First-principles data

Ru3IrO8 in Cmmm, +2% biaxial strain in the (010) plane by MACE-MPA-0 (machine-learned potential) => volume 11.3 Å³ per atom
Pb$_{6}$SSe$_{2}$Te$_{3}$ in C2, +2.4% biaxial strain in the (100) plane by GFN1-xTB (tight binding) => volume 27.9 Å³ per atom
HfO$_{6}$Sr$_{2}$Ti in Amm2, -1.2% uniaxial strain along [100] by DFT (PBEsol) => volume 12.9 Å³ per atom
Sb$_{4}$ScYb in Amm2 by PET-OMat-S (machine-learned potential) => volume 25.7 Å³ per atom
lithium manganese phosphate in P$\bar{4}$2c by SevenNet-l3i5 (machine-learned potential) => volume 13.2 Å³ per atom [experiment: LiMnPO4 (Pnma): volume 10.81 Å³/atom (diffraction)]
HgLiO in C2/c, at 2.5 GPa by SevenNet-0+D3(BJ) (machine-learned potential) => volume 14.3 Å³ per atom
BiCu$_{6}$In in Pmm2, +3% biaxial strain in the (001) plane by DFT-LDA => volume 14.3 Å³ per atom
niobium diarsenide in I4/mmm by DFT-LDA => volume 16.1 Å³ per atom [experiment: NbAs2 (C2/m): volume 18.01 Å³/atom (295 K, diffraction)]
Co$_{2}$NiSi$_{6}$ in P$\bar{3}$m1, -0.5% biaxial strain in the (0001) plane by GFN1-xTB (tight binding) => volume 13.9 Å³ per atom
As$_{2}$GeS$_{2}$Te$_{2}$ in Imm2 by DFT (r2SCAN) => volume 26.6 Å³ per atom
GeSi$_{10}$Sn in Cm by DFT (PBEsol) => volume 21.2 Å³ per atom
AsIn$_{2}$P in F$\bar{4}$3m, -1.6% biaxial strain in the (001) plane by GFN1-xTB (tight binding) => volume 26.9 Å³ per atom